Task: estimate the HSE06 result for V2TaSn (Cmcm).
Answer: near-Fermi-level density of states (DOS, window half-width ≈ 0.2 eV) 0.497 states/eV per atom

Q: What does r²SCAN give for orthorhombic MnSb₂ (Pnnm)?
A: The near-Fermi-level density of states (DOS, window half-width ≈ 0.2 eV) is 0.547 states/eV per atom, the spin polarization P close to the Fermi level is -64.08 % and the largest on-site spin moment is 2.398 Bohr magnetons.
When MnSb2 (Pnnm) is measured, the ordered moment is 2.7 μB (for Mn, 4 K, powder neutron diffraction).

Q: What does rev-vdW-DF2 give for Z-phase TaCrN (P4/nmm) (+1% biaxial strain in the (100) plane)?
A: The near-Fermi-level density of states (DOS, window half-width ≈ 0.2 eV) is 0.356 states/eV per atom, the E_strained − E_unstrained is 3.530 meV atom⁻¹ and the mean in-plane stress σ∥ (positive = tensile) is 5.314 GPa.

Task: estimate the r²SCAN+SOC result for tetragonal TiNb₂Ru₅Al₂ (P4/mmm).
Answer: near-Fermi-level density of states (DOS, window half-width ≈ 0.2 eV) 0.376 states/eV per atom

Q: What does SCAN+rVV10 give for Ti2SbP (P63/mmc)?
A: The near-Fermi-level density of states (DOS, window half-width ≈ 0.2 eV) is 0.336 states/eV per atom.

Task: estimate the HSE06 result for hexagonal TaCu₃ (P6̄m2).
Answer: near-Fermi-level density of states (DOS, window half-width ≈ 0.2 eV) 0.434 states/eV per atom and mean magnitude of the group velocity on the Fermi surface 6.403 10⁵ m/s

Task: estimate the BEEF-vdW result for hexagonal Hf₄AgC₂S (P6̄m2).
Answer: near-Fermi-level density of states (DOS, window half-width ≈ 0.2 eV) 0.488 states/eV per atom

Task: estimate the r²SCAN result for La2PtAu (Amm2).
Answer: near-Fermi-level density of states (DOS, window half-width ≈ 0.2 eV) 0.806 states/eV per atom, mean magnitude of the group velocity on the Fermi surface 4.718 10⁵ m/s, free-carrier plasma energy averaged over all directions 4.785 eV and mean ρ0 × λ over crystal directions 12.07 10⁻¹⁶ Ω m²

Task: estimate the rSCAN result for AuCd-type NbPt (applied [010]–[001] shear of +3.6%).
Answer: near-Fermi-level density of states (DOS, window half-width ≈ 0.2 eV) 0.855 states/eV per atom and mean magnitude of the group velocity on the Fermi surface 4.094 10⁵ m/s

Q: What does MS1 give for PdTe2 (P-3m1)?
A: The near-Fermi-level density of states (DOS, window half-width ≈ 0.2 eV) is 0.462 states/eV per atom and the mean magnitude of the group velocity on the Fermi surface is 6.734 10⁵ m/s.

Task: estimate the PBEsol result for CrNi2Pd (P4/mmm).
Answer: near-Fermi-level density of states (DOS, window half-width ≈ 0.2 eV) 1.174 states/eV per atom, mean magnitude of the group velocity on the Fermi surface 2.245 10⁵ m/s, spin polarization P close to the Fermi level 76.00 %, G_Hill 105.2 GPa, Hill-averaged Young's modulus 270.6 GPa and C11 302.2 GPa

Task: estimate the PBEsol result for cubic TiPd₇ (Fm3̄m) (+3% (001) biaxial strain).
Answer: near-Fermi-level density of states (DOS, window half-width ≈ 0.2 eV) 1.042 states/eV per atom, E_strained − E_unstrained 12.80 meV atom⁻¹ and mean in-plane stress σ∥ (positive = tensile) 4.716 GPa

Q: What does rMS-RPBEl give for orthorhombic In₄BSb₅ (Imm2) (-0.5% (001) biaxial strain)?
A: The near-Fermi-level density of states (DOS, window half-width ≈ 0.2 eV) is 0.046 states/eV per atom.

Q: What does LDA give for tetragonal V₂Pt₃Zn (P4/mmm) (+1.5% axial strain along [001] at fixed cross-section)?
A: The near-Fermi-level density of states (DOS, window half-width ≈ 0.2 eV) is 0.589 states/eV per atom, the E_strained − E_unstrained is 3.481 meV atom⁻¹ and the tension-positive uniaxial stress is 5.524 GPa.

Q: What does PBEsol+SOC give for orthorhombic TiCo₅ (Cmmm)?
A: The near-Fermi-level density of states (DOS, window half-width ≈ 0.2 eV) is 1.003 states/eV per atom, the largest on-site spin moment is 1.374 Bohr magnetons and the largest absolute orbital contribution to an atom's magnetic moment is 0.064 Bohr magnetons.

Q: What does r²SCAN+D3(BJ) give for cubic AuCuSi (F4̄3m)?
A: The near-Fermi-level density of states (DOS, window half-width ≈ 0.2 eV) is 0.343 states/eV per atom and the mean magnitude of the group velocity on the Fermi surface is 11.70 10⁵ m/s.

Task: estimate the r²SCAN result for rhombohedral BaPdCdGa (R3m) (using the BaPdInGa cell parameters).
Answer: near-Fermi-level density of states (DOS, window half-width ≈ 0.2 eV) 0.562 states/eV per atom and mean magnitude of the group velocity on the Fermi surface 5.260 10⁵ m/s

Task: estimate the LDA result for L12 Pt₃Ag (Pm3̄m) (-0.8% strain applied along the [001] axis) (remark: doubtful).
Answer: near-Fermi-level density of states (DOS, window half-width ≈ 0.2 eV) 0.883 states/eV per atom

Q: What does rVV10 give for 2H-VTe₂ (P6₃/mmc)?
A: The near-Fermi-level density of states (DOS, window half-width ≈ 0.2 eV) is 0.332 states/eV per atom, the spin polarization P close to the Fermi level is -41.48 % and the largest on-site spin moment is 1.011 Bohr magnetons.

Q: What does PBEsol give for cubic LiMgIrSn (F4̄3m)?
A: The near-Fermi-level density of states (DOS, window half-width ≈ 0.2 eV) is 0.412 states/eV per atom, the mean magnitude of the group velocity on the Fermi surface is 7.671 10⁵ m/s, the G_Hill is 49.86 GPa, the Hill-averaged Young's modulus is 130.0 GPa, the C11 is 142.2 GPa and the C12 is 94.70 GPa.

Q: What does PBEsol+SOC give for tetragonal NbMoCu₆ (P4/mmm)?
A: The near-Fermi-level density of states (DOS, window half-width ≈ 0.2 eV) is 0.442 states/eV per atom.

Task: estimate the r²SCAN+D3(BJ)-ATM result for orthorhombic Ru₂Pt (Immm).
Answer: near-Fermi-level density of states (DOS, window half-width ≈ 0.2 eV) 0.771 states/eV per atom, mean magnitude of the group velocity on the Fermi surface 5.097 10⁵ m/s, free-carrier plasma energy averaged over all directions 7.173 eV and mean ρ0 × λ over crystal directions 6.094 10⁻¹⁶ Ω m²

Q: What does HSE06 give for L12 FePd₃ (Pm3̄m) (under an applied pressure of 2.5 GPa)?
A: The near-Fermi-level density of states (DOS, window half-width ≈ 0.2 eV) is 0.356 states/eV per atom, the spin polarization P close to the Fermi level is -37.45 % and the largest on-site spin moment is 3.837 Bohr magnetons.
As measured, FePd3 (Cu3Au type, Pm-3m) at ambient pressure has an ordered moment of 2.73 μB (for Fe, 300 K, neutron diffraction and magnetization).

Q: What does OFR2 give for tetragonal La₂AuO₂ (I4/mmm) (using the Y₂AuO₂ cell parameters)?
A: The near-Fermi-level density of states (DOS, window half-width ≈ 0.2 eV) is 0.329 states/eV per atom.

Task: estimate the rVV10 result for tetragonal YScGa₂N₄ (P4/mmm) (using the YScIn₂N₄ cell parameters).
Answer: near-Fermi-level density of states (DOS, window half-width ≈ 0.2 eV) 0.169 states/eV per atom

Q: What does LDA give for cubic Co₂GaGe (Fm3̄m)?
A: The near-Fermi-level density of states (DOS, window half-width ≈ 0.2 eV) is 0.609 states/eV per atom, the mean magnitude of the group velocity on the Fermi surface is 3.243 10⁵ m/s, the spin polarization P close to the Fermi level is 3.05 % and the largest on-site spin moment is 0.512 Bohr magnetons.

Task: estimate the OFR2 result for rhombohedral CaLaS₂ (R3̄m) (using the CaYS₂ cell parameters).
Answer: near-Fermi-level density of states (DOS, window half-width ≈ 0.2 eV) 0.346 states/eV per atom and mean magnitude of the group velocity on the Fermi surface 6.156 10⁵ m/s

Task: estimate the PBEsol result for trigonal SiGe₄C (P3m1) (+0.75% strain applied along the [11̄00] axis).
Answer: near-Fermi-level density of states (DOS, window half-width ≈ 0.2 eV) 0.096 states/eV per atom, E_strained − E_unstrained 0.411 meV atom⁻¹ and tension-positive uniaxial stress 0.960 GPa

Task: estimate the LDA result for rhombohedral Ti₂Nb₂Ru (R3̄m).
Answer: near-Fermi-level density of states (DOS, window half-width ≈ 0.2 eV) 1.198 states/eV per atom

Task: estimate the PBEsol result for AlB3N3P (R3m).
Answer: near-Fermi-level density of states (DOS, window half-width ≈ 0.2 eV) 0.091 states/eV per atom

Q: What does HSE12s give for tetragonal Mn₂AlGe (I4mm) (using the Mn₂GaGe cell parameters) (remark: doubtful: it relaxed to a cell whose proportions differ from the given one's by over 8%)?
A: The near-Fermi-level density of states (DOS, window half-width ≈ 0.2 eV) is 0.363 states/eV per atom and the mean magnitude of the group velocity on the Fermi surface is 3.890 10⁵ m/s.

Task: estimate the HSE06 result for tetragonal Ru₂Ga₃ (I4/mmm) (using the Ru₂Al₃ cell parameters).
Answer: near-Fermi-level density of states (DOS, window half-width ≈ 0.2 eV) 0.254 states/eV per atom